- tetragonal Zn<sub>2</sub>SSe (P-4m2), (001) biaxial strain, ε = +4.5%: DFT-LDA calculated band gap 1.16 eV
- reidite (ZrSiO4) (I41/a): DFT (PBEsol) elastic constant C13 153.8 GPa, elastic constant C33 342.3 GPa, elastic constant C44 94.68 GPa, Poisson's ratio (Hill average) 0.304, longitudinal speed of sound in a polycrystal 8.678 km/s, transverse speed of sound in a polycrystal 4.608 km/s [measured: ZrSiO4 (zircon, I41/amd): Poisson's ratio 0.25 (298 K); ZrSiO4 (zircon, metamict): longitudinal speed of sound 8.308 km/s (single crystal, 298 K, metamict (radiation-damaged), Hill average from single-crystal elastic constants, ultrasonic pulse), transverse speed of sound 4.479 km/s (single crystal, 298 K, metamict (radiation-damaged), Hill average from single-crystal elastic constants, ultrasonic pulse)]
- tetragonal TiZrC<sub>2</sub> (I4<sub>1</sub>/amd): DFT (r2SCAN) lowest optical phonon at the zone centre (negative if imaginary) 208.9 cm⁻¹
- zinc-blende GaP, (001) biaxial strain, ε = +1.6%: AM05 mean electron effective mass 0.31 electron masses [measured: GaP (F-43m): electron mass 0.25 m_e (n-type, cyclotron mass, B along [100], pulsed-field cyclotron resonance)]
- LiAlSi (F-43m): PBEsol+D3(BJ) (remark: without LO-TO splitting) highest zone-center phonon frequency 391 cm⁻¹
- rhombohedral LaAlO3 (R-3c), at 3 GPa: DFT (PBEsol) lowest optical phonon at the zone centre (negative if imaginary) 27.91 cm⁻¹, mean lattice thermal conductivity at 300 K 8.671 W/(m K), lattice thermal conductivity across the c axis at 300 K 7.975 W/(m K), lattice thermal conductivity along the c axis at 300 K 10.06 W/(m K), mean lattice thermal conductivity at 300 K with a single isotope of each element 8.680 W/(m K) [measured: LaAlO3 (R-3c) at ambient pressure: thermal conductivity 11.5 W/(m K) (295 K, dc heated bar), thermal conductivity 9 W/(m K) (295 K)]
- Hf2NbCN2 (P3m1): DFT (r2SCAN) formation energy -1.49 eV per atom
- wurtzite InN: AM05 volume 15.6 Å³ per atom [measured: volume 15.39 Å³/atom (diffraction)]
- cubic AlSb, (001) biaxial strain, ε = +0.5%: PET-OMat-S (machine-learned potential) energy relative to the unstrained cell 0.298 meV/atom, mean in-plane stress, positive in tension 0.344 GPa
- rhombohedral Pb<sub>3</sub>CdSe<sub>4</sub> (R-3m): DFT (PBEsol) density 8.131 g/cm³, mean distance to the nearest neighbour 2.967 Å, lattice constant a 4.237 Å, lattice constant c 41.37 Å, mean distance from the Se site to its 6 nearest neighbours 2.995 Å
- rock-salt MgO, (111) biaxial strain, ε = -2.4%: DFT (PBEsol) Poisson's ratio (Hill average) 0.198, longitudinal speed of sound in a polycrystal 9.995 km/s, transverse speed of sound in a polycrystal 6.131 km/s, elastic Debye temperature 968.6 K [measured: unstrained MgO (Fm-3m): Poisson's ratio 0.18 (295 K, Voigt-Reuss-Hill average of measured elastic constants); unstrained MgO (periclase, Fm-3m): Debye temperature 941 K (single crystal, 298 K, from elastic constants); unstrained MgO (rock salt, Fm-3m): longitudinal speed of sound 9.67 km/s (300 K, Hill average of single-crystal constants, ultrasonic pulse), transverse speed of sound 6.051 km/s (298 K, Hill average from single-crystal constants, ultrasonic pulse)]
- tetragonal Pb<sub>2</sub>SnSe<sub>2</sub>Te (I4/mmm): DFT (r2SCAN) formation energy -0.52 eV per atom
- hexagonal PtTe (P6<sub>3</sub>/mmc), in the unit cell of ZrTe: DFT (r2SCAN) (remark: doubtful) density of states within about 0.2 eV of the Fermi level 0.750 states/eV per atom, mean Fermi velocity 5.167 10⁵ m/s, Drude plasma energy (mean over directions) 6.215 eV, Drude plasma energy (along c) 7.402 eV
- anti-CdI2-type Ta<sub>2</sub>C, (0001) biaxial strain, ε = -1.2%: DFT (PBEsol) density of states within about 0.2 eV of the Fermi level 0.229 states/eV per atom, Drude plasma energy (mean over directions) 3.613 eV, Drude plasma energy (in the basal plane) 3.543 eV, Drude plasma energy (along c) 3.750 eV, resistivity times mean free path, ρλ (mean over directions) 22.92 10⁻¹⁶ Ω m², resistivity times mean free path, ρλ (in the basal plane) 23.64 10⁻¹⁶ Ω m²
- rhombohedral Al<sub>4</sub>P<sub>3</sub>As (R3m): DFT (PBE) formation energy -0.62 eV per atom
- rhombohedral ScInN<sub>2</sub> (R3m): r2SCAN+rVV10 volume 15.0 Å³ per atom
- trigonal TaTiC (P3m1), in the unit cell of TaVC: AM05+SOC density of states within about 0.2 eV of the Fermi level 0.815 states/eV per atom, mean Fermi velocity 3.099 10⁵ m/s
- TaWMoP3 (P3m1): optB86b-vdW formation energy -0.67 eV per atom
- cubic TiSiO<sub>4</sub> (F-43m): DFT (PBEsol) shear modulus (Hill average) 25.56 GPa, Young's modulus (Hill average) 71.44 GPa, Poisson's ratio (Hill average) 0.397, longitudinal speed of sound in a polycrystal 8.934 km/s, transverse speed of sound in a polycrystal 3.688 km/s
- rock-salt YSe (Fm-3m): DFT (r2SCAN) density of states within about 0.2 eV of the Fermi level 0.495 states/eV per atom, mean Fermi velocity 8.569 10⁵ m/s, shear modulus (Hill average) 35.30 GPa, Young's modulus (Hill average) 92.95 GPa, elastic constant C11 205.9 GPa, elastic constant C12 23.81 GPa
- cubic AuSn<sub>3</sub> (Pm-3m): DFT (PBEsol) (remark: doubtful) density of states within about 0.2 eV of the Fermi level 0.372 states/eV per atom
- CaSnN2 (R-3m): PET-MAD-S 1.6 (machine-learned potential) lowest optical phonon at the zone centre (negative if imaginary) 106.0 cm⁻¹
- fcc Ca, at p = 2 GPa: optB88-vdW volume 36.6 Å³ per atom [measured: Ca (Fm-3m) at ambient pressure: volume 43.93 Å³/atom (298 K, diffraction)]
- cubic Ta (Im-3m), (001) biaxial strain, ε = +1%: DFT (PBE) density of states within about 0.2 eV of the Fermi level 1.367 states/eV per atom, mean Fermi velocity 5.794 10⁵ m/s, Drude plasma energy (mean over directions) 8.634 eV, Drude plasma energy (in the basal plane) 8.541 eV, Drude plasma energy (along c) 8.816 eV, resistivity times mean free path, ρλ (mean over directions) 4.332 10⁻¹⁶ Ω m² [measured: unstrained Ta (Im-3m): plasma energy 6.2 eV, plasma energy 7.2 eV (295 K, Drude fit)]